Computed values

Calculations on SmPtGa3 (space group I-4m2) with MACE-MPA-0 (machine-learned potential) yield a mean atomic volume of 18.8 Å3/atom.
Calculations on ordered In0.5Ga0.5S (space group P-3m1, no. 164) (-1.5% biaxial strain in the (0001) plane) with PBE+D3 yield a computed electronic band gap of 1.13 eV.
Calculations on BiSe (space group Fm-3m) with PBE yield a mean atomic volume of 29.3 Å3/atom. In the lab, it shows a volume of 26.87 Å³/atom (diffraction).
With PBE0@PBE, we obtain for Ge2SiN4 (space group P21/m) (+1.5% biaxial strain in the (001) plane) a computed electronic band gap of 4.92 eV.
With PET-MAD-S 1.6 (machine-learned potential), we obtain for ZnCdGe2O6 (space group R3, no. 146) (at 10 GPa) a mean atomic volume of 10.0 Å3/atom.
With HSE06, we obtain for hexagonal boron nitride a computed lowest direct bandgap of 4.804 eV. In the lab, BN (hexagonal (layered), P63/mmc) shows a smallest direct gap of 6.42 eV (film, 300 K, photocurrent excitation spectroscopy).
With PBEsol, we obtain for β-PdZn (space group P4/mmm, no. 123) (+1.6% uniaxial strain along [001]) an average transverse strain of -0.625 %.
Calculations on ordered Mg0.5Zn0.5O (space group P3m1, no. 156) with PET-MAD-S 1.6 (machine-learned potential) yield a mean atomic volume of 11.8 Å3/atom.